DFT results

* ScPb2TaO6 (#12): PET-OMat-S (machine-learned potential) mean atomic volume 13.7 Å³ per atom
* zinc-blende AlP (F-43m): PBE0 calculated min. direct gap 4.921 eV; vs expt.: smallest direct gap = 3.56 eV (300 K)
* ZnN2H4Te (P21): PBEsol frequency of the lowest Γ-point optical mode (negative values denote imaginary frequencies) 40.96 cm⁻¹
* alpha-NaS (P-62m): r2SCAN ΔE relative to P63/mmc 2.30 meV/atom
* NaNdS2 (#166), +1% (0001) biaxial strain: PET-OMat-S+D3(BJ) (machine-learned potential) frequency of the lowest Γ-point optical mode (negative values denote imaginary frequencies) 119.9 cm⁻¹
* PbZrO3 (#38), (001) plane strained biaxially by +2.4%, remaining dimensions unchanged: PET-MAD-S 1.6 (machine-learned potential) strain energy per atom 17.33 meV/atom, ⟨σ∥⟩ (tension positive) 7.488 GPa
* BaAl2ZrO6 (#123): PBEsol density 6.014 g/cc, average nearest-neighbor distance 1.998 Å, lattice constant a 3.742 Å, cell parameter along the c axis 7.462 Å, average nearest-neighbor distance at the 12-coordinate Ba site 2.782 Å
* ordered Hf0.25Zr0.75Se2 (#115), at a pressure of 1.5 GPa: PBE0@PBE (remark: doubtful: the step to a band edge, which was taken from another method's bands, may not hold here) calculated min. direct gap 1.877 eV
* Rb2PbO3 (Cmc21), on the lattice of Cs2PbO3: PBE calculated band-gap energy 1.22 eV
* Bi2Se3, 2D slab: LDA frequency of the lowest Γ-point optical mode (negative values denote imaginary frequencies) 42.46 cm⁻¹
* zinc blende Si0.5Ge0.5: LDA arithmetic mean of the Voigt and Reuss shear moduli 58.66 GPa, Hill Young's modulus EH 142.4 GPa, second-order elastic constant C11 140.8 GPa, second-order elastic constant C12 53.77 GPa, second-order elastic constant C44 71.65 GPa
* ordered MgCl1.5Br0.5 (#156): PBE+D3(BJ) ΔHf -1.94 eV atom⁻¹
* ordered Ga0.5Al0.5P (#31), -1.5% (001) biaxial strain: PBEsol strain energy per atom 4.049 meV/atom, ⟨σ∥⟩ (tension positive) -2.100 GPa
* Hg2SbBr (R3m): LDA mean atomic volume 33.7 Å³ per atom
* SnSiO4 (Pmma): rigid-ion Morse (force field) arithmetic mean of the Voigt and Reuss shear moduli 22.04 GPa, Hill Young's modulus EH 61.48 GPa, Poisson's ratio νH in the Hill approximation 0.395, polycrystalline longitudinal sound velocity 6.971 km s⁻¹, polycrystalline transverse sound velocity 2.909 km s⁻¹, Debye temperature from elastic constants 347.5 K
* Ag2TaNbO6 (#146): RPBE (remark: without LO-TO splitting) maximum zone-center phonon frequency (no LO-TO splitting) 869 cm⁻¹
* h-ScN: PBE (remark: without LO-TO splitting) maximum zone-center phonon frequency (no LO-TO splitting) 497 cm⁻¹; vs expt.: ScN (Fm-3m): highest zone-centre phonon = 340.7 cm⁻¹ (film, spectroscopic ellipsometry)
* CoAl3 (Pm-3m), -3% uniaxial strain along [111]: PBE (remark: doubtful) mean carrier speed at the Fermi energy 5.495 10⁵ m/s
* Ge11Sn (#156): GFN1-xTB (tight binding) bulk modulus K 68 GPa
* Pb2CaI6 (#156): SevenNet-l3i5+D3(BJ) (machine-learned potential) bulk modulus K 13 GPa
* ordered Ga0.75Al0.25N (#156), -2.4% (10-10) biaxial strain: PET-OMat-S (machine-learned potential) strain energy per atom 16.14 meV/atom, ⟨σ∥⟩ (tension positive) -9.539 GPa
* TiHfCN (#123): PBE frequency of the lowest Γ-point optical mode (negative values denote imaginary frequencies) 218.0 cm⁻¹
* MnPtSn (#131): PBEsol mean atomic volume 19.7 Å³ per atom; vs expt.: MnPtSn (F-43m): volume = 20.48 Å³/atom (diffraction)
* GaAl3N4 (P3m1): GW (G0W0@PBE) calculated band-gap energy 4.84 eV; vs expt.: Al0.75Ga0.25N (alloy, wurtzite, P63mc): band gap = 5.25 eV (film, 300 K, deep-UV photoluminescence)